Simulation summary

Crystal & Space group & System & Functional & Remark & Result & experimental value \\
\hline
W₄SSe₇ & Cm & two-dimensional structure, N = 2 layers & r2SCAN+D3(BJ) & - & conduction-band effective mass 0.38 m_0 & - \\
cubic GaN(110) surface & - & 9.5-Å-thick slab & PBEsol & - & computed band gap 1.59 eV & bulk GaN (F-43m): band gap = 3.28 eV \\
marcasite-type RuAs₂ & Pnnm & neutral As antisite on the Ru site (As_Ru), ruthenium-rich, 24 atoms/cell & PBEsol & doubtful: it includes the strain energy of another functional's geometry & formation enthalpy 4.21 eV & - \\
PbCdTe₂ & R3̄m & Br-on-Te substitution (Br_Te), on 1 of 14 sublattice sites & PBE+rVV10L & doubtful: it includes the strain energy of another functional's geometry & substitution energy -1.00 eV & - \\
YCl₃ & P6₃/m & - & PBEsol & - & highest zone-center phonon frequency of the computed cell 268.0 1/cm & - \\
Cd₂MgSeTe₂(112̄0) surface & P3m1 & 6.8-Å-thick slab & PET-OMat-S (machine-learned potential) & - & surface energy γ 0.26 J/m2 & - \\
Zr₂GeSiO₈ & I4̄ & Ta-on-Zr substitution (Ta_Zr) (site 1 of 2), on 1 of 4 sublattice sites & LDA & doubtful: it includes the strain energy of another functional's geometry & substitution energy 3.38 eV & - \\
SiGe₃O₈ & P3m1 & - & MACE-MPA-0+D3(BJ) (machine-learned potential) & - & formation energy per atom -1.98 eV/atom & - \\
ScAlO₃ & R3m & Ti-on-Sc substitution (Ti_Sc), on 1 of 7 sublattice sites & PBEsol & - & a-axis length 3.198 Å; cell length c 17.47 Å; doped-site bond distance d_avg, averaged over the 6 nearest neighbours 2.061 Å; relative change in volume per atom -0.713 % & - \\
YScSi₂O₇ & C2 & neutral Si vacancy (V_Si), 33-atom host supercell & PBEsol & - & net μ_spin per cell 2 μ_B; highest spin moment of any atom 0.388 μ_B & - \\
CrOCl & Pmmn & sheet, 2 layers & HSEsol & - & net spin moment 1.00 μB/atom & - \\
AlB₂N₃ & I4̄m2 & - & HSE06@PBE & - & computed smallest valence-to-conduction band gap at the same k-point 5.015 eV & - \\
MgZnO2 & R-3m & (11-20) surface, 6.0 Å film & MACE-MPA-0+D3(BJ) (machine-learned potential) & - & surface energy γ 2.14 J/m2 & - \\
In2Al5 & C2/m & - & PBE & - & D(E) averaged from about 0.2 eV below to about 0.2 eV above E_F 0.394 states/eV per atom & - \\
Bi₃SbSe₃Te₃ & P1 & - & r2SCAN+D3(BJ) & - & a-axis length 4.244 Å; b-axis length 7.355 Å; cell length c 10.41 Å & - \\
BiAsO₄(001) surface & I4₁/a & 5.8-Å-thick slab & BLYP & - & computed smallest valence-to-conduction band gap at the same k-point 2.914 eV & - \\
ε-FeSi(001) surface & - & 4.4-Å-thick slab & PBEsol & doubtful & E_vac − E_F 4.74 eV & - \\
ZrTiO₄(010) surface & Pc & 5.0-Å-thick slab & MACE-MPA-0 (machine-learned potential) & - & surface energy γ 0.70 J/m2 & - \\
In3PSb2 & Imm2 & (010) surface, 6.7 Å film & PBE & - & E_vac − E_VBM 4.76 eV & - \\
Be₂Al₃GaO₈ & Pm & Cd-on-Al substitution (Cd_Al) (site 2 of 3), on 1 of 9 sublattice sites & optB88-vdW & doubtful: a missing or small moment may come from starting with too little spin, or none & net μ_spin per cell 0.000 μ_B; highest spin moment of any atom 0.000 μ_B & - \\
RhAl₃(111) surface & Pm3̄m & 6.7-Å-thick slab & SevenNet-l3i5 (machine-learned potential) & - & surface energy γ 0.72 J/m2 & - \\
SnSi₅Ge₆ & Cm & neutral Si vacancy (V_Si) (site 4 of 5), 36-site supercell, all Δμ = 0 relative to the elemental phases & WC & doubtful: it includes the strain energy of another functional's geometry & formation enthalpy 2.37 eV & - \\
Cr₂In(110) surface & I4/mmm & 8.5-Å-thick slab & PET-OMat-S (machine-learned potential) & - & surface energy γ 1.30 J/m2 & - \\
PdZnAl4 & R-3m & (11-20) surface, 4.2 Å film & r²SCAN & - & computed band gap 0.00 eV & - \\
Cd₂STe & R3m & - & LDA & - & V/N 28.8 A^3/atom & - \\
CsVBr₃ & P6₃/mmc & neutral Br vacancy (Vac_Br), 30-atom host supercell & r²SCAN & not the ground state & net μ_spin per cell 19 μ_B; highest spin moment of any atom 2.735 μ_B & - \\
TaAsCl & P6̄m2 & Te-on-Cl substitution (Te_Cl), on 1 of 8 sublattice sites & LDA & doubtful: it includes the strain energy of another functional's geometry & substitution energy 1.05 eV & - \\
Janus SnSSe & P3m1 & two-dimensional structure, 1-layer-thick film & r2SCAN+D3(BJ) & doubtful & E_vac − E_VBM 6.30 eV & - \\
MoSSe & Cm & sheet, 2 layers & HSE06@PBE & - & computed band gap 1.66 eV & MoSSe (Janus 1H monolayer, P3m1): optical gap = 1.75 eV (monolayer, 77 K, photoluminescence) \\
HfPt₂S₅Te & Cm & - & optB88-vdW & - & formation energy per atom -0.84 eV/atom & - \\
Cd₄ZnTe₅(100) surface & Imm2 & 9.2-Å-thick slab & r²SCAN & - & E_vac − E_VBM 5.57 eV & - \\
BeGeAs₂(112̄0) surface & R3m & 7.6-Å-thick slab & PBE+D3(BJ) & doubtful: it includes the strain energy of another functional's geometry & surface energy γ 0.98 J/m2 & - \\